Calculated properties

HgZn7Te8 (Pm, no. 6), +3% biaxial strain in the (010) plane
functional: PBE0@PBE
computed Eg (direct): 1.940 eV

W3MoSe8 (Pmm2, no. 25), +1.5% uniaxial strain along [010]
functional: HSE06@PBE
computed Eg (direct): 1.498 eV

Ca2LaTaO6 (I4/m, no. 87)
functional: r2SCAN meta-GGA
computed Eg (direct): 4.094 eV

Cu2ScGaO4 (P-3m1, no. 164), at 3 GPa
functional: HSEsol
computed Eg (direct): 3.734 eV

rutile MnF2 (P42/mnm, no. 136)
functional: LDA+U
computed Eg (direct): 3.312 eV
measured: band gap = 9.0 eV (rutile)

ZrHf2S6, isolated sheet
functional: HSE06@PBE
computed Eg (direct): 2.257 eV

Y2Al3BN6 (Cm, no. 8), at 1.5 GPa
functional: HSEsol
computed Eg (direct): 3.392 eV

TlInBi2F8 (Cm, no. 8), +1% uniaxial strain along [100]
functional: DFT-LDA
computed Eg (direct): 3.463 eV

ZrSnO4 (Pc, no. 7)
functional: GW (G₀W₀@PBE)
computed Eg (direct): 4.701 eV

InGaTe2 (P63mc, no. 186)
functional: HSE06@PBE
computed Eg (direct): 0.802 eV

Li2TaNbO6 (R-3), -2.4% biaxial strain in the (0001) plane
functional: PBEsol0
computed Eg (direct): 5.233 eV

Ge5SiN8 (I-4), +3% biaxial strain in the (001) plane
functional: HSE06@PBE
computed Eg (direct): 3.001 eV

antiferrodistortive SrTiO3
functional: PW91
computed Eg (direct): 1.913 eV
measured: band gap = 3.26 eV (perovskite, single crystal, 3 K, optical absorption)

TaPO5 (C2/c, no. 15), on the lattice of VPO5
functional: HSE06 hybrid DFT
computed Eg (direct): 5.644 eV

WS3 (P4/ncc, no. 130)
functional: RPBE
computed Eg (direct): 1.108 eV

CdHgZnS3 (P3m1, no. 156)
functional: GW (G₀W₀@PBEsol)
computed Eg (direct): 1.014 eV